Formula	Space group	Functional	Result	observed
orthorhombic KThBr5	Cmcm	r2SCAN+rVV10	conduction-band effective mass along c 12 m_e	-
monoclinic Y2Al3Ge2	C2/m	r2SCAN	4p-projected electron count per Ge site in the occupied bands 2.9; mean energy of the filled germanium 4p states measured from the Fermi level -3.39 eV	-
MnIr5	P2/m	r2SCAN	rigidity modulus 194 GPa; tensile modulus 483 GPa; ν 0.24; ρ_calc 20 g/cm^3; bulk modulus 312 GPa; universal anisotropy index A^U 0.31	-
hexagonal Ba5SrIn3	P63/mcm	r2SCAN	Im ε_inter at ħω = 3 eV 8.2; Im ε_inter at ħω = 5 eV 3.5	-
trigonal LaY3Pt8	P3m1	r2SCAN	theoretical band gap with SOC 0.00 eV	-
monoclinic BiS2	C2/m	r2SCAN+rVV10	stiffness coefficient c44 9.6 GPa; stiffness coefficient c55 26.4 GPa; stiffness coefficient c66 30.4 GPa; stiffness coefficient c15 3.6 GPa; stiffness coefficient c25 0.3 GPa; stiffness coefficient c35 4.9 GPa	-
hexagonal YZn3As3	P63/mmc	r2SCAN+SOC	spin-orbit-induced spin splitting in the valence band 0.00 meV; spin-splitting parameter α of the valence band 0.00 eV Å; conduction-band spin splitting 0.00 meV; conduction-band spin-splitting constant α 0.00 eV Å	-
emplectite (BiCuS2)	-	r2SCAN+rVV10	average Bader charge of Bi 1.18 e; average Bader charge of Cu 0.55 e; average Bader charge of S -0.87 e	-
triclinic SnSO4	P-1	r2SCAN+rVV10	bulk modulus K 29 GPa	-
rhombohedral NaScTe2	R-3m	HSE06	theoretical minimum direct band gap 2.15 eV; theoretical band gap with SOC 1.08 eV; theoretical direct band gap with SOC 1.80 eV	band gap = 1.2 eV (powder, optical absorption)
rhombohedral Rb2Cu3NiF12	R-3m	r2SCAN+U	theoretical VBM–CBM gap 0.0 eV	-
cubic Cu3MnS4	P-43m	HSE06	theoretical VBM–CBM gap 0.8 eV	-
orthorhombic CsYCoSe3	Cmcm	r2SCAN+rVV10	zz component of the Co electric-field-gradient tensor in its principal axis system -1.45 ×10²¹ V/m²; η of the EFG at Co 0.91; magnitude of e²qQ/h at the Co site 14.7 MHz; highest ν_NQR(Co) 2.87 MHz	-
hexagonal NaLiCO3	P-62m	r2SCAN	average Bader charge of Na 0.89 e; average Bader charge of Li 0.90 e; average Bader charge of C 2.36 e; average Bader charge of O -1.39 e	-
BaPb2S3	Immm	r2SCAN+rVV10 shifted to the HSE06 gap	refractive index in the long-wavelength limit 2.95; electronic contribution to the dielectric constant 8.71; n(589 nm) 3.47; long-wavelength refractive-index anisotropy 0.193; birefringence at 589 nm 0.576; photon energy at which the direct absorption coefficient reaches 1 μm⁻¹ 2.28 eV	-
rhombohedral Mo15Se19	R-3c	r2SCAN	Im ε_inter at ħω = 3 eV 10; Im ε_inter at ħω = 5 eV 11	-